Formula & Space group & Case & Method & Remark & Result & measured \\
\hline
tetragonal Ti$_{4}$NiRh & P4/mmm & (001) biaxial strain, ε$_{∥}$ = -3%, ε$_{⊥}$ = 0 & r2SCAN & doubtful: the average over energy may be far from the value at the Fermi level itself, and can even change the other way & density of states within about 0.2 eV of the Fermi level 0.598 states/eV per atom & - \\
Ta3Sb4 & I4/mmm & on the lattice of Zr3Sb4 & HSE06 & - & density of states within about 0.2 eV of the Fermi level 0.422 states/eV per atom & - \\
tetragonal TaNi$_{6}$Si & P4/mmm & - & PBEsol & - & density of states within about 0.2 eV of the Fermi level 0.512 states/eV per atom & - \\
L10 NiPt & P4/mmm & +4.5% shear strain between [001] and [100] & LDA & - & density of states within about 0.2 eV of the Fermi level 1.796 states/eV per atom; mean Fermi velocity 2.909 10⁵ m/s; spin polarisation near the Fermi level -21.72 %; largest spin moment on one atom 0.415 μB; energy relative to the unstrained cell 10.99 meV/atom; shear stress 6.075 GPa & unstrained Ni0.5Pt0.5 (alloy, Fm-3m): ordered moment = 0.28 μB (for Ni, magnetic diffuse neutron scattering) \\
rhombohedral HfCr$_{2}$C$_{2}$ & R$\bar{3}$m & - & r2SCAN & doubtful: a missing or small moment may come from starting with too little spin, or none & density of states within about 0.2 eV of the Fermi level 0.807 states/eV per atom & - \\
MoP2 & Cmc21 & +0.8% biaxial strain in the (001) plane & PBEsol & - & density of states within about 0.2 eV of the Fermi level 0.172 states/eV per atom; energy relative to the unstrained cell 2.224 meV/atom; mean in-plane stress, positive in tension 3.042 GPa & - \\
tetragonal MgAu$_{5}$P & P4/mmm & - & WC & - & density of states within about 0.2 eV of the Fermi level 0.333 states/eV per atom & - \\
Ir3Al3Si & R-3m & on the lattice of Co3Al3Si & PBEsol & - & density of states within about 0.2 eV of the Fermi level 0.357 states/eV per atom; shear modulus (Hill average) 153.6 GPa; Young's modulus (Hill average) 411.1 GPa; elastic constant C11 683.6 GPa; elastic constant C12 340.7 GPa; elastic constant C13 275.1 GPa & - \\
tetragonal La$_{2}$CoPtC & P4/mmm & using the La$_{2}$CoAuC cell parameters & PBEsol & - & density of states within about 0.2 eV of the Fermi level 0.527 states/eV per atom; shear modulus (Hill average) 36.17 GPa; Young's modulus (Hill average) 96.65 GPa; elastic constant C11 164.7 GPa; elastic constant C12 66.39 GPa; elastic constant C13 36.36 GPa & - \\
hexagonal iron(II) sulfide & P$\bar{6}$m2 & under 12 GPa & LDA & not the ground state & density of states within about 0.2 eV of the Fermi level 1.300 states/eV per atom; mean Fermi velocity 2.276 10⁵ m/s; spin polarisation near the Fermi level -36.26 %; largest spin moment on one atom 0.488 μB & FeS (P-62c) at ambient pressure: ordered moment = 3.21 μB (for Fe) \\
tetragonal HfCrIr$_{6}$ & P4/mmm & using the HfCrPt$_{6}$ cell parameters & WC & - & density of states within about 0.2 eV of the Fermi level 0.697 states/eV per atom; spin polarisation near the Fermi level 27.45 %; largest spin moment on one atom 1.240 μB & - \\
NbVN & P4/nmm & - & HSE06 & - & density of states within about 0.2 eV of the Fermi level 0.298 states/eV per atom; shear modulus (Hill average) 147.0 GPa; Young's modulus (Hill average) 378.4 GPa; elastic constant C12 201.9 GPa; elastic constant C13 205.1 GPa; elastic constant C33 439.9 GPa & - \\
rhombohedral Pb$_{4}$PtS$_{2}$Se$_{3}$ & R3m & - & r2SCAN & - & density of states within about 0.2 eV of the Fermi level 0.359 states/eV per atom & - \\
rhombohedral Hg$_{4}$CdS$_{3}$Se$_{2}$ & R3m & - & r2SCAN & - & density of states within about 0.2 eV of the Fermi level 0.374 states/eV per atom & - \\
cubic CrIr$_{7}$ & Fm$\bar{3}$m & (111) biaxial strain, ε$_{∥}$ = +3%, ε$_{⊥}$ = 0 & LDA & - & density of states within about 0.2 eV of the Fermi level 0.958 states/eV per atom; spin polarisation near the Fermi level 11.57 %; largest spin moment on one atom 1.714 μB; magnetocrystalline anisotropy per volume (positive for an easy axis) 0.208 MJ/m³; orbital moment of the most magnetic element 0.075 μB; energy relative to the unstrained cell 65.73 meV/atom & - \\
tetragonal CaCoSn$_{2}$ & P4/nmm & under 6 GPa & LDA & - & density of states within about 0.2 eV of the Fermi level 0.700 states/eV per atom & - \\
tetragonal Ta$_{2}$Ir$_{2}$Zn & P4/mbm & - & SCAN & - & density of states within about 0.2 eV of the Fermi level 0.477 states/eV per atom & - \\
tetragonal TaRh$_{2}$Al & P4/mmm & uniaxial strain ∥ [110]: -3%, transverse dimensions constant & rev-vdW-DF2 & - & density of states within about 0.2 eV of the Fermi level 0.487 states/eV per atom; mean Fermi velocity 6.138 10⁵ m/s; energy relative to the unstrained cell 15.00 meV/atom; uniaxial stress, positive in tension -11.26 GPa & - \\
cubic Ni$_{7}$Mg & Fm$\bar{3}$m & (001)-plane biaxial strain: -0.5% & r2SCAN & - & density of states within about 0.2 eV of the Fermi level 0.966 states/eV per atom; spin polarisation near the Fermi level -66.66 %; largest spin moment on one atom 0.751 μB & - \\
cubic MgMnCoPt & F$\bar{4}$3m & using the MgMnRhPt cell parameters & PBEsol & - & density of states within about 0.2 eV of the Fermi level 0.724 states/eV per atom; mean Fermi velocity 2.269 10⁵ m/s; spin polarisation near the Fermi level -4.50 %; shear modulus (Hill average) 50.39 GPa; Young's modulus (Hill average) 130.1 GPa; elastic constant C11 137.0 GPa & - \\
Sr2Pt4Si3 & I-4m2 & -3% biaxial strain in the (100) plane & PBEsol & - & density of states within about 0.2 eV of the Fermi level 0.574 states/eV per atom; energy relative to the unstrained cell 19.02 meV/atom; mean in-plane stress, positive in tension -5.459 GPa & - \\
orthorhombic Pt$_{3}$AgCu$_{2}$Al$_{2}$ & Pmmm & - & PBEsol & - & density of states within about 0.2 eV of the Fermi level 0.236 states/eV per atom; shear modulus (Hill average) 77.80 GPa; Young's modulus (Hill average) 205.9 GPa; Poisson's ratio (Hill average) 0.324; longitudinal speed of sound in a polycrystal 4.776 km/s; transverse speed of sound in a polycrystal 2.439 km/s & - \\
tetragonal Rb$_{2}$CrCl$_{2}$Br$_{2}$ & I4/mmm & - & r2SCAN & - & density of states within about 0.2 eV of the Fermi level 0.147 states/eV per atom; spin polarisation near the Fermi level 100 %; largest spin moment on one atom 3.818 μB & - \\
monoclinic VMo$_{2}$S$_{4}$ & C2/m & uniaxial strain ε = -1.2% along [001] & PBEsol & - & density of states within about 0.2 eV of the Fermi level 0.579 states/eV per atom; spin polarisation near the Fermi level -12.66 %; largest spin moment on one atom 1.226 μB; energy relative to the unstrained cell 1.410 meV/atom; uniaxial stress, positive in tension -2.266 GPa & - \\